Simulation summary

Formula, Space group, System, experiment, Theory, Remark, Result
Cu11Hg6ZnSn5BTe24, P1, -, -, HSEsol, -, density 6.79 g/cm^3
InZr6Sn16RuO48, P-31m, (10-11) surface, -, r²SCAN, -, γ_surf 1.2 J/m²
CaNiSi2O6, C2/c, -, -, r2SCAN+U, -, E_f -2.9 eV atom⁻¹
BiGaO4, P2/c, -, -, HSE, -, "calculated smallest direct band-gap energy Eg,dir 1.17 eV"
AcVO4, I41/amd, -, -, r²SCAN, -, E_f -3.3 eV atom⁻¹
AlWO4, C2/m, -, volume = 9.78 Å³/atom (diffraction), HSE, -, volume per atom 10 A^3/atom
SnMoO4F2, P-1, -, -, HSE, -, calculated bandgap energy 4.2 eV
BaPdO3, P63/mmc, -, -, r²SCAN, -, density 6.89 g/cm^3; signed distance to the hull of all other phases (positive above) 84 meV atom⁻¹; cohesive energy 4.51 eV atom⁻¹
Li9Ir8Al19, P-31m, (11-21) surface, -, r²SCAN, -, γ_surf 1.3 J/m²
NiRh3Pt2, P4/mmm, (103) surface, -, r²SCAN, -, γ_surf 2.0 J/m²
Cd2PCl, I-42d, -, -, HSE06+D3, -, volume per atom 27 A^3/atom
Li2ZnF4, Cmmm, -, -, HSE, -, calculated bandgap energy 7.7 eV
Lu2MoO6, P321, -, -, r2SCAN+U, -, elastic shear modulus 51.4 GPa; E-modulus 136 GPa
Pb3Zr2TiO12, Pc, -, -, DD-RSH-CAM with spin-orbit coupling, -, calculated bandgap energy 2.2 eV
CaZn(CO3)2, P-4, -, -, PBE0, -, calculated bandgap energy 7.0 eV
CsHf3Ru3Ir8Sb2, P4/mmm, -, -, r²SCAN, the magnetic order is undecided, maximum local magnetic moment 0.27 μ_B; μ0M 0.00 T; magnitude of the spin polarization at the Fermi level 0.00 %; min(E_non-FM) − EFM -2 meV per magnetic atom
Cd2SF2, P42/nmc, -, -, r2SCAN+rVV10, -, volume per atom 18 A^3/atom
PtHg, P4/mmm, -, volume = 16.88 Å³/atom (diffraction), r2SCAN-L, -, volume per atom 18 A^3/atom
Ag4CrSn3Te8, R-3m, (01-12) surface, -, r²SCAN, -, γ_surf 0.3 J/m²
Ti4Pt4AlGe3, P-43m, -, -, r²SCAN, -, elastic shear modulus 51 GPa; E-modulus 138 GPa
Li3Au, Fm-3m, -, -, r²SCAN, -, elastic shear modulus 10 GPa; E-modulus 27 GPa
RbCdSF, P63mc, -, -, r2SCAN+rVV10, -, net magnetic moment μ 0.0 μ_B/atom
YSAG (Y3Sc2Al3O12), -, -, -, "an estimate of Ce³⁺'s light (PBEsol ΔSCF and a learned potential's force constants, scaled to measurement)", -, estimated photon energy of 5d → 4f emission from trivalent cerium 2.52 eV
NbNi2Cu2, Cmcm, "(010) surface, spin polarization neglected", -, r²SCAN, -, work function 5.0 eV